Computed values

Calculations on a rhombohedral RbHoO2(0001)/hexagonal InGaO3(10-10) junction with r2SCAN+rVV10 yield a work of separation per unit area of 0.403 J/m², a minimum atom–atom distance between film and substrate of 3.21 Å and a dipole potential step across the interface of -2.92 eV.

With r2SCAN+rVV10, we obtain for P6/mmm TaB2(10-11) on P31c Ge3N4(10-10) (remark: this method failed a lab check: work of separation) a work of separation per unit area of 2.24 J/m².

Calculations on the (105) face of Zn3Ba2As2O2 (I4/mmm, No. 139) with r²SCAN yield a surface energy of 0.58 J/m².

With r2SCAN+rVV10, we obtain for a hexagonal ZnS(10-10) [4H polytype]/trigonal Tm2O2S(0001) junction a work of separation per unit area of 0.957 J/m², a minimum atom–atom distance between film and substrate of 2.01 Å and a dipole potential step across the interface of 1.19 eV.

With r2SCAN+rVV10 with HSE06 band edges, we obtain for NaCl-type LuN(100) contacted by fcc Cu(100) (remark: this method failed a lab check: a barrier's change between two metals on one substrate) an electron injection barrier of 0.00940 eV and a hole injection barrier of 1.05 eV.

With r2SCAN+rVV10, we obtain for an orthorhombic NiSi(001)/cubic SrZrO3(100) junction a minimum atom–atom distance between film and substrate of 1.73 Å and a dipole potential step across the interface of 2.10 eV.

Calculations on P63/mmc Ti3SiC2(0001) on F-43m BAs(110) with r2SCAN+rVV10 (remark: this method failed a lab check: work of separation) yield a work of separation per unit area of 3.62 J/m².

With r2SCAN+rVV10, we obtain for an α-Al(100)/cubic Bi4Si3O12(100) junction a minimum atom–atom distance between film and substrate of 1.79 Å.

Calculations on a hexagonal Cd(0001)/tetragonal AgInS2(103) junction with r2SCAN+rVV10 (remark: this method failed a lab check: work of separation) yield a work of separation per unit area of 0.854 J/m².

With r²SCAN, we obtain for orthorhombic CoMnSi a crystallographic density Dx of 6.55 g/cm³, an energy above the lowest-energy combination of other phases of -11 meV/atom, an atomization energy per atom of 4.67 eV/atom and a total DOS at the Fermi energy of 0.21 per eV per atom.

With r2SCAN+rVV10 with HSE06 band edges, we obtain for triclinic In4Sn3O12(01-1) contacted by MoSi2-type TaNi2(001) (remark: this method failed a lab check: a barrier's change between two metals on one substrate) an electron injection barrier of -0.306 eV and a hole injection barrier of 3.09 eV.

With r²SCAN, we obtain for delta-HfN a cell volume per atom of 11.6 Å³/atom. Measurements on it find a volume of 11.53 Å³/atom (diffraction).

Calculations on the 2D heterostructure MoxW1−xS2 (x = 0.25)/In2Se3-oct with HSE06 with r2SCAN's spin-orbit shift yield a calculated band gap of In2Se3-oct of 1.50 eV and a calculated band gap of Mo0.25W0.75S2 of 2.05 eV.

With r2SCAN+rVV10, we obtain for a cubic Xe(100)/chalcopyrite-type CuPN2(101) junction a work of separation per unit area of 0.350 J/m², a minimum atom–atom distance between film and substrate of 2.65 Å and a dipole potential step across the interface of -0.967 eV.

With r2SCAN+rVV10, we obtain for the 2D heterostructure HfSSe/MoSeTe (remark: unreliable, as it has next to no gap) a binding energy between the layers of 15.8 meV Å⁻², an interlayer distance d of 3.67 Å and an interlayer dipole step of 0.156 eV.

With r2SCAN+rVV10, we obtain for CdBaAsF (P4/nmm, No. 129) a crystallographic density Dx of 6.21 g/cm³, an energy above the lowest-energy combination of other phases of -31 meV/atom and an atomization energy per atom of 3.99 eV/atom.

With r2SCAN+rVV10, we obtain for an orthorhombic NiGe(001)/scheelite-type HfGeO4(001) junction a minimum atom–atom distance between film and substrate of 1.95 Å and a dipole potential step across the interface of -0.0693 eV.

With r2SCAN+rVV10 with HSE06 band edges, we obtain for Pnma PdGe(011) on Pnna BiTaO4(010) (remark: this method failed a lab check: a barrier's change between two metals on one substrate) an electron injection barrier of 1.57 eV and a hole injection barrier of 2.64 eV.

With r2SCAN+rVV10, we obtain for an α-Al(100)/cubic KBr(100) junction a minimum atom–atom distance between film and substrate of 3.16 Å and a dipole potential step across the interface of 0.720 eV.

With r2SCAN+rVV10 with HSE06 band edges, we obtain for Mg(OH)2 on GeS a conduction band discontinuity ΔEc (positive if higher in Mg(OH)2) of 2.01 eV.

With r2SCAN+rVV10, we obtain for Cmcm VB(010) on Pn-3m Cu2O(110) a minimum atom–atom distance between film and substrate of 1.78 Å and a dipole potential step across the interface of -0.171 eV.

With r2SCAN+rVV10, we obtain for a hexagonal TaB2(10-11)/γ′-Cu3Al(021) junction a work of separation per unit area of 2.82 J/m², a minimum atom–atom distance between film and substrate of 2.10 Å and a contact potential difference Φ(TaB2) − Φ(Cu3Al) of -0.308 eV.

With r²SCAN, we obtain for the Si(001)/Lu interface an interfacial energy σ of -2.14 J/m².

Calculations on a film of Os3Au on amorphous SiO2 with r2SCAN with HSE06 band edges (remark: a learned potential made the glass; doubtful) yield a hole injection barrier of 4.70 eV.

With r2SCAN+rVV10 with HSE06 band edges, we obtain for tetragonal BaTiO3(100) covered by cubic YN(100) a valence band discontinuity ΔEv (positive if higher in YN) of 1.24 eV and a conduction band discontinuity ΔEc (positive if higher in YN) of -0.980 eV.

With r²SCAN, we obtain for Ba on ZnTe(001) an interfacial energy σ of -4.39 J/m².

Calculations on monoclinic BeP2(11-1) covered by monoclinic V2O5(001) with r2SCAN+rVV10 with HSE06 band edges yield a valence band discontinuity ΔEv (positive if higher in V2O5) of -2.26 eV and a conduction band discontinuity ΔEc (positive if higher in V2O5) of -0.975 eV.

Calculations on a rhombohedral CsICl2(01-12)/rhombohedral Ba3Nb2O8(01-12) junction, lattice match 3 with r2SCAN+rVV10 yield a work of separation per unit area of 0.382 J/m², a minimum atom–atom distance between film and substrate of 2.88 Å and a dipole potential step across the interface of 0.566 eV.

With r2SCAN+rVV10, we obtain for a cubic YSb(100)/cubic PbS(100) junction, lattice match 2 (remark: this method failed a lab check: work of separation) a work of separation per unit area of 0.516 J/m².

Calculations on a monoclinic HfO2(111)/orthorhombic YCuS2(100) junction with r2SCAN+rVV10 yield a work of separation per unit area of 1.05 J/m², a minimum atom–atom distance between film and substrate of 2.25 Å and a dipole potential step across the interface of -0.703 eV.

With r2SCAN+rVV10 with HSE06 band edges, we obtain for hexagonal LiO(0001) covered by orthorhombic SrCaSn(100) a valence band discontinuity ΔEv (positive if higher in SrCaSn) of 2.62 eV and a conduction band discontinuity ΔEc (positive if higher in SrCaSn) of -1.12 eV.

With r2SCAN+rVV10 with HSE06 band edges, we obtain for orthorhombic BiInO3(100) contacted by hexagonal Be(10-10), lattice match 4 (remark: this method failed a lab check: a barrier's change between two metals on one substrate) an electron injection barrier of 0.844 eV and a hole injection barrier of 2.99 eV.